The (110) surface of La2RhPdGe4 (Amm2) (4.6 Å film) was studied in HSE06 hybrid DFT (remark: doubtful: it includes the strain energy of another functional's geometry), where its surface energy equals 1.21 J/m2.
Within r2SCAN meta-GGA, Ag at the Hg position (Ag_Hg) in mercury chromium selenide (HgCr2Se4) (I41/amd, #141) (sublattice concentration 1/4) is found to have a lattice constant a of 7.630 Å, a lattice constant c of 10.79 Å, a mean distance from the doped site to its 4 nearest neighbours of 2.587 Å and a change in volume per atom of -0.994 %.
Within r2SCAN meta-GGA, the (10-10) surface of V3Mo3Si2 (R32) (3.9 Å film) is found to have a surface energy of 2.83 J/m2.
Within DFT (PBEsol), Bi2Te2Se(010) (P21/m, #11) (t_film = 4.3 Å) is found to have an ionization potential of 5.25 eV.
Within HSE06 hybrid DFT, strontium pyrophosphate (Sr2P2O7) (C2/m, #12) is found to have a volume of 14.8 Å³/atom. When Sr2P2O7 (Pna21) is measured, the volume is 14.42 Å³/atom (diffraction).
Within HSE06 hybrid DFT, neutral interstitial La (La_i) in La3Pt2Zn4 (C2/m, #12) (27-atom supercell) is found to have a density of states within about 0.4 eV of the Fermi level of 0.596 states/eV per atom.
Within r²SCAN+rVV10, CoCuAl2(110) (Fm-3m, #225) (t_film = 8.2 Å) is found to have a density of states within about 0.2 eV of the Fermi level of 0.527 states/eV per atom.
Pb at the Ag position (Pb_Ag) in Ti3Ag2 (I4/mmm, #139) (sublattice concentration 1/18) was studied in DFT (PBEsol) (remark: doubtful), where its substitution energy equals 0.16 eV.
scheelite lutetium orthovanadate(101) (t_film = 4.5 Å) was studied in PET-MAD-S 1.6 (machine-learned potential), where its surface energy equals 0.80 J/m2.
Within HSE06 hybrid DFT, Ru5Rh(11-20) (P-6m2, #187) (t_film = 4.0 Å) (remark: doubtful: it includes the strain energy of another functional's geometry) is found to have a surface energy of 3.31 J/m2.
Cu4Zn2Ge2SeS3Te4 (Cm) was studied in DFT (PBEsol), where its formation energy equals -0.24 eV/atom.
Within AM05, a neutral Fe-on-Mo antisite defect (Fe_Mo) in CsFeMo2O8 (P-3, #147) (36-atom supercell) (remark: not the ground state) is found to have a net spin moment of the cell of 16.98 μB and a largest spin moment on one atom of 3.906 μB.
Within r2SCAN meta-GGA, In at the Co position (In_Co) in melilite-type Ca2CoSi2O7 (sublattice concentration 1/4) is found to have a calculated widest gap near the Fermi level of 1.107 eV and a calculated gap between filled and empty levels of 0.373 eV.
MgTi4InN2 (P-6m2) was studied in SevenNet-0 (machine-learned potential) (remark: without LO-TO splitting), where its highest zone-center phonon equals 480 cm-1.
MgZr2Pt(110) (P4mm, #99) (t_film = 7.0 Å) was studied in r2SCAN meta-GGA, where its density of states within about 0.2 eV of the Fermi level equals 0.858 states/eV per atom.
Mn3Fe6CoNi5 (Cm) was studied in DFT (PBEsol) (remark: doubtful), where its magnetic moment equals 0.64 μB/atom.
Ag at the Cd position (Ag_Cd) (site 2 of 3) in ordered Mg0.5Cd0.5S (P3m1, #156) (sublattice concentration 1/9) was studied in r2SCAN meta-GGA, where its lattice constant a equals 4.076 Å, its lattice constant c equals 19.94 Å, its mean distance from the doped site to its 4 nearest neighbours equals 2.502 Å and its change in volume per atom equals -0.529 %.
Within MS-B86bl, a neutral Cu-on-Ag antisite defect (Cu_Ag) in Ag3CuF8 (R-3m, #166) (24-atom supercell) (remark: doubtful: the k-points may have missed a band edge, or a crossing of bands) is found to have a calculated gap between filled and empty levels of 0.043 eV.
Ca3Mg6SbP2As3 (P31m, #157) was studied in PET-OMAD-S+D3(BJ) (machine-learned potential), where its formation energy equals -0.93 eV/atom.
Sn at the Ta position (Sn_Ta) in perovskite potassium tantalate (sublattice concentration 1/8) was studied in r2SCAN meta-GGA, where its substitution energy equals 6.87 eV.
Within DFT (PBEsol), a thin film exposing the (11-20) face of Y4C2Te (roughly 7 angstroms thick, using the ordered phase's crystallographic axes) is found to have a lattice constant a of 6.399 Å, a lattice constant b of 13.37 Å, a mean distance to the nearest neighbour of 2.401 Å and a height between the outermost atoms of 6.639 Å.
Ag6Al(001) (C2/m, #12) (t_film = 6.3 Å) was studied in vdW-DF2 (remark: doubtful: it includes the strain energy of another functional's geometry), where its surface energy equals 0.76 J/m2.
Within DFT-LDA, 1T-hafnium diselenide (P-3m1, #164) is found to have a calculated band gap of 0.36 eV. Experiment gives it a band gap of 1.13 eV (CdI2 type, indirect, optical absorption).
A two-dimensional structure of Hf3S5Te (P31m, #157) (1 layer thick) was studied in r²SCAN+D3(BJ), where its ionization potential equals 6.15 eV.